rock-salt BaSe (space group Fm-3m) (+2% biaxial strain in the (001) plane, other dimensions held) was studied in GW (G₀W₀@PBE), where its calculated smallest valence-to-conduction band gap at the same k-point equals 3.393 eV. Experiment gives unstrained BaSe (NaCl type, Fm-3m) a smallest direct gap of 3.66 eV (single crystal, 2 K, direct gap at X point).

Within HSE06, cubic Na2S is found to have a calculated smallest valence-to-conduction band gap at the same k-point of 3.540 eV.

CaF2 (space group Fm-3m, cubic) (-0.5% biaxial strain in the (001) plane) was studied in GW (G₀W₀@PBE), where its calculated smallest valence-to-conduction band gap at the same k-point equals 10.93 eV. As measured, unstrained CaF2 (Fm-3m) has a smallest direct gap of 12.1 eV (far-UV reflectance).

zinc-blende CdS (space group F-43m, cubic) was studied in HSE06, where its calculated smallest valence-to-conduction band gap at the same k-point equals 2.190 eV. Experimentally, it has a band gap of 2.42 eV (sphalerite, 298 K).

Within r2SCAN, CdCN2 (space group R-3m, rhombohedral) is found to have a calculated smallest valence-to-conduction band gap at the same k-point of 2.771 eV.

NaNCO (space group R3m, rhombohedral) (at 2.5 GPa) was studied in HSE06@PBE, where its calculated smallest valence-to-conduction band gap at the same k-point equals 6.237 eV.

ordered Mg0.5Cd0.5Te (space group P3m1, trigonal) was studied in revTPSS, where its calculated smallest valence-to-conduction band gap at the same k-point equals 1.527 eV.

Within rSCAN, AuCs (space group Pm-3m, cubic) (+0.5% biaxial strain in the (001) plane) is found to have a calculated smallest valence-to-conduction band gap at the same k-point of 1.800 eV.

Within r2SCANh, ZB GaAs (-4.5% biaxial strain in the (111) plane, other dimensions held) is found to have a calculated smallest valence-to-conduction band gap at the same k-point of 1.954 eV. Measurements on unstrained GaAs (ZnS type, F-43m) find a band gap of 1.35 eV (298 K).

Within WC, AlInPAs (space group P3m1, trigonal) is found to have a calculated smallest valence-to-conduction band gap at the same k-point of 1.140 eV.

Li3Sb (space group Fm-3m, cubic) was studied in HSE06@PBE, where its calculated smallest valence-to-conduction band gap at the same k-point equals 3.167 eV. When Li3Sb (Fm-3m) is measured, the smallest direct gap is 3.1 eV (film, optical).

Within GW (G₀W₀@PBE), PtHfSi (space group F-43m, cubic) (+1.5% biaxial strain in the (111) plane) is found to have a calculated smallest valence-to-conduction band gap at the same k-point of 2.354 eV.

Within HSE06@PBE, Al2GaP3 (space group I-4m2, tetragonal) is found to have a calculated smallest valence-to-conduction band gap at the same k-point of 2.593 eV.

Within PBEsol, B6As (space group R-3m, rhombohedral) is found to have a calculated smallest valence-to-conduction band gap at the same k-point of 2.658 eV. Experimentally, B6As (R-3m) has a smallest direct gap of 3.46 eV (film, room-temperature spectroscopic ellipsometry).

Within HSE06@PBE, Zn2SrAs2 (space group P-3m1, trigonal) is found to have a calculated smallest valence-to-conduction band gap at the same k-point of 1.095 eV.

cubic BN was studied in GW (G₀W₀@LDA), where its calculated smallest valence-to-conduction band gap at the same k-point equals 10.96 eV. When BN (hexagonal (layered), P63/mmc) is measured, the smallest direct gap is 6.42 eV (film, 300 K, photocurrent excitation spectroscopy).